{"compound": "SnS₂", "space_group": "R-3m", "method": "r²SCAN+rVV10", "m* of holes parallel to the (001) plane [m₀]": 3.8, "hole eff. mass (c direction) [m₀]": 0.57}
{"compound": "BiTlLiRb", "space_group": "R3m", "method": "r²SCAN+rVV10", "absolute value of eQV_zz/h at the bismuth nucleus [MHz]": 170, "highest ν_NQR(Bi) [MHz]": 28.3}
{"compound": "La₆Te₃SeS₂", "space_group": "C2/m", "method": "r²SCAN+rVV10", "Drude plasma frequency [eV]": 2.39, "Fermi-surface rms average of vF [×10⁵ m/s]": 4.37, "electrical resistivity times electron MFP [×10⁻¹⁶ Ω m²]": 39.7, "minimum unscreened plasma frequency [eV]": 1.26, "plasma frequency along the direction where it is highest [eV]": 2.82, "ρλ along the most favorable axis [×10⁻¹⁶ Ω m²]": 29.3}
{"compound": "PuLa₂Cs₃S₆", "space_group": "C2/m", "method": "r²SCAN+rVV10", "effective mass of conduction electrons along a direction inclined 4° to the reciprocal lattice vector a* [m₀]": 19, "electron effective mass along b [m₀]": 29}
{"compound": "HfAl₂O₅", "space_group": "Cmcm", "method": "r²SCAN shifted to the HSE06 gap", "refractive index extrapolated to infinite wavelength": 1.80, "optical dielectric constant": 3.25, "RI at 589 nm": 1.82, "long-wavelength birefringence": 0.033, "Δn(589 nm)": 0.035, "constringence": 60}
{"compound": "Al₃ZnTa₂", "space_group": "P6₃/mmc", "method": "r²SCAN", "absorption cross section per unit volume of a small sphere in water from 400 to 700 nm [μm²/μm³]": 11, "absorption cross section per unit volume of a small sphere in water from 700 to 1350 nm [μm²/μm³]": 5.5}
{"compound": "Pt₆MgSb", "space_group": "P4/mmm", "method": "r²SCAN", "n(Pt 5d) per atom summed over filled states": 9.1, "occupied Pt 5d band center relative to the Fermi level [eV]": -3.40, "n(Sb 5s) per atom summed over filled states": 1.7, "occupied Sb 5s band center relative to the Fermi level [eV]": -10.19, "n(Sb 5p) per atom summed over filled states": 3.0, "occupied Sb 5p band center relative to the Fermi level [eV]": -5.92}
{"compound": "YCaSi₄", "space_group": "Immm", "method": "r²SCAN", "mean net atomic charge of Ca from Bader analysis [e]": 1.34, "mean net atomic charge of Y from Bader analysis [e]": 1.63, "mean net atomic charge of Si from Bader analysis [e]": -0.74}
{"compound": "SrIrGa3", "space_group": "Cmcm", "method": "r²SCAN", "mean Bader atomic volume of strontium [Å^3]": 18.0, "mean Bader atomic volume of iridium [Å^3]": 26.6, "mean Bader atomic volume of gallium [Å^3]": 18.5}
{"compound": "YMgFe2O6", "space_group": "P1", "method": "r²SCAN+U", "effective density of states in the valence band at 300 K [per cm³]": 1.1e+20, "valence-band separation Ev1 − Ev2 within the VBM spin channel [eV]": 0.18, "absolute energy difference between the majority- and minority-spin VBMs [eV]": 0.08}
{"compound": "MnTi₃", "space_group": "P4/mmm", "method": "r²SCAN", "reflectivity at 450 nm [%]": 56, "reflectivity at 550 nm [%]": 54, "reflectivity at 633 nm [%]": 51, "reflectivity at 650 nm [%]": 51}
{"compound": "CrCoNi3", "space_group": "P21/m", "method": "r²SCAN", "mean Bader atomic volume of chromium [Å^3]": 10.2, "mean Bader atomic volume of cobalt [Å^3]": 10.9, "mean Bader atomic volume of nickel [Å^3]": 11.3}
{"compound": "PuFrSbO₆", "space_group": "Imma", "method": "r²SCAN+U", "largest on-site spin moment (sphere-integrated) [μB]": 2.13, "splitting between spin-up and spin-down bands averaged over the top 1 eV of filled states [eV]": 0.032, "average spin splitting within 1 eV above the conduction band minimum [eV]": 0.021, "relative energy of the lowest-lying non-altermagnetic spin structure (lowest altermagnet taken as zero) [meV per magnetic atom]": 1.8}
{"compound": "PtSr₂Ba₂", "space_group": "P4/mmm", "method": "r²SCAN", "maximum ρλ over the transport axes [×10⁻¹⁶ Ω m²]": 34.9}
{"compound": "La2Ni3RuGe4", "space_group": "P-4m2", "method": "r²SCAN", "elastic stiffness C11 [GPa]": 217, "elastic stiffness C12 [GPa]": 72.1, "elastic stiffness C13 [GPa]": 95.8, "elastic stiffness C33 [GPa]": 182, "elastic stiffness C44 [GPa]": 81.5, "elastic stiffness C66 [GPa]": 60.4}
{"compound": "Pd4BiAs", "space_group": "P21/m", "method": "r²SCAN", "D(EF) with spin-orbit interaction [per eV per atom]": 0.45}
{"compound": "SnZnPt₆Ba₂", "space_group": "C2/m", "method": "r²SCAN", "calculated band-gap energy (incl. SOC) [eV]": 0.00}
{"compound": "BaBeCl4", "space_group": "P21/m", "method": "r²SCAN+rVV10", "volume per atom [Å³ per atom]": 27.5}
{"compound": "Sc4CuS2", "space_group": "Cmcm", "method": "r²SCAN", "Sc 3d projected DOS at the Fermi level (states/eV per Sc atom)": 0.60, "Cu 3d projected DOS at the Fermi level (states/eV per Cu atom)": 0.085, "S 3p projected DOS at the Fermi level (states/eV per S atom)": 0.035}
{"compound": "Zr3PtO", "space_group": "Cmcm", "method": "r²SCAN", "imaginary dielectric function ε2 (interband only) at 0.5 eV": 60, "imaginary dielectric function ε2 (interband only) at 0.75 eV": 33, "imaginary dielectric function ε2 (interband only) at 1 eV": 35, "imaginary dielectric function ε2 (interband only) at 1.25 eV": 26, "imaginary dielectric function ε2 (interband only) at 1.5 eV": 28, "imaginary dielectric function ε2 (interband only) at 2 eV": 23}
{"compound": "KNpB12", "space_group": "Fm-3m", "method": "r²SCAN", "mean net atomic charge of K from Bader analysis [e]": 0.78, "mean net atomic charge of Np from Bader analysis [e]": 1.97, "mean net atomic charge of B from Bader analysis [e]": -0.23}
{"compound": "Y₂FrF₇", "space_group": "Cmmm", "method": "r²SCAN", "b-axis hole effective mass [m₀]": 3.3, "hole effective mass along a [m₀]": 4.3, "hole eff. mass (c direction) [m₀]": 4.8}
{"compound": "VYbO₃", "space_group": "P-1", "method": "r²SCAN+U", "volume per atom [Å³ per atom]": 10.9, "experiment": "VYbO3 (Pnma): volume 10.99 Å³/atom (diffraction)"}
{"compound": "C₂₀H₁₄F₄I₂N₄O₂", "space_group": "P-1", "method": "r²SCAN+rVV10", "n(N 2p) per atom summed over filled states": 3.6, "occupied N 2p band center relative to the valence band maximum [eV]": -4.52, "n(I 5p) per atom summed over filled states": 4.8, "occupied I 5p band center relative to the valence band maximum [eV]": -1.63, "n(F 2p) per atom summed over filled states": 5.2, "occupied F 2p band center relative to the valence band maximum [eV]": -6.28}